{"formula": "hexagonal diamond Si", "sg": "P63/mmc", "xc": "MACE-MPA-0 (machine-learned potential)", "volume [Å³ per atom]": 20.6, "measured": "Si (Fd-3m): volume 20.02 Å³/atom (300 K, diffraction)"}
{"formula": "Al₂Ga₅NAs₆", "sg": "Cm, monoclinic", "xc": "GGA-PBEsol", "volume [Å³ per atom]": 20.9}
{"formula": "AlGa₃As₃Sb", "sg": "P3m1, trigonal", "case": "+2.4% biaxial strain in the (10-10) plane", "xc": "GGA-PBEsol", "volume [Å³ per atom]": 25.1}
{"formula": "rocksalt CsBr", "sg": "Fm3̄m, cubic", "xc": "PET-MAD-S 1.6 (machine-learned potential)", "volume [Å³ per atom]": 48.9}
{"formula": "B20 MnSi", "sg": "P213", "case": "+1% uniaxial strain along [110]", "xc": "GGA-PBE", "volume [Å³ per atom]": 11.7, "measured": "unstrained MnSi (P213): volume 11.84 Å³/atom (diffraction)"}
{"formula": "anatase TiO₂", "case": "-1% biaxial strain in the (100) plane", "xc": "r²SCAN", "volume [Å³ per atom]": 11.3, "measured": "unstrained TiO2 (I41/amd): volume 11.36 Å³/atom (diffraction)"}
{"formula": "BiAgCs₂F₆", "sg": "Fm3̄m, cubic", "xc": "PBEsol+D3(BJ)", "volume [Å³ per atom]": 19.6}
{"formula": "CoNiSi₂", "sg": "P4/mmm, tetragonal", "xc": "GGA-PBEsol", "volume [Å³ per atom]": 10.7}
{"formula": "Li2Br3", "sg": "R-3c", "case": "at 4 GPa", "xc": "GGA-PBEsol", "volume [Å³ per atom]": 19.8}
{"formula": "MnSiCO", "sg": "Cm, monoclinic", "case": "-0.75% biaxial strain in the (001) plane", "xc": "MACE-MPA-0 (machine-learned potential)", "volume [Å³ per atom]": 11.8}
{"formula": "Ba3Al2TiO8", "sg": "Cm", "case": "-0.5% biaxial strain in the (001) plane", "xc": "GGA-PBEsol", "volume [Å³ per atom]": 14.6}
{"formula": "YbC₆", "sg": "P6₃/mmc, hexagonal", "case": "-0.75% biaxial strain in the (0001) plane", "xc": "PBE+D4", "volume [Å³ per atom]": 10.0}
{"formula": "CrMnRbF₆", "sg": "Imma, orthorhombic", "xc": "PBE+U", "volume [Å³ per atom]": 16.9}
{"formula": "CoMnSr₂O₆", "sg": "P4/mmm, tetragonal", "xc": "PET-OMat-S (machine-learned potential)", "volume [Å³ per atom]": 11.6}
{"formula": "CsCl-type GaIr", "xc": "rSCAN", "volume [Å³ per atom]": 13.9, "measured": "volume 13.55 Å³/atom (diffraction)"}
{"formula": "YAuSeTe", "sg": "P3m1, trigonal", "case": "at 2 GPa", "xc": "GGA-PBE", "volume [Å³ per atom]": 29.3}
{"formula": "Al12PbSn", "sg": "P4/mmm", "case": "at 6 GPa", "xc": "GGA-PBE", "volume [Å³ per atom]": 29.4}
{"formula": "CuLiBr₂", "sg": "P4̄m2, tetragonal", "xc": "PBE+D3", "remark": "doubtful: it relaxed to a cell whose proportions differ from the given one's by over 8%", "volume [Å³ per atom]": 21.9}
{"formula": "PbGeSe2", "sg": "P4/mmm", "xc": "PW91", "volume [Å³ per atom]": 26.7}
{"formula": "NiCoO₂", "sg": "P2/m, monoclinic", "case": "+0.8% biaxial strain in the (100) plane", "xc": "rigid-ion Morse (force field)", "volume [Å³ per atom]": 9.5}
{"formula": "Mo₂VSc", "sg": "P2/m, monoclinic", "xc": "GGA-PBE", "volume [Å³ per atom]": 16.3}
{"formula": "RuSi", "sg": "F-43m", "xc": "GGA-PBE", "volume [Å³ per atom]": 18.8}
{"formula": "InNbS2Se2", "sg": "P3m1", "xc": "PBE+D3(BJ)", "volume [Å³ per atom]": 21.2}
{"formula": "HfTiPb₂O₆", "sg": "Pmm2, orthorhombic", "xc": "optB88-vdW", "volume [Å³ per atom]": 13.7}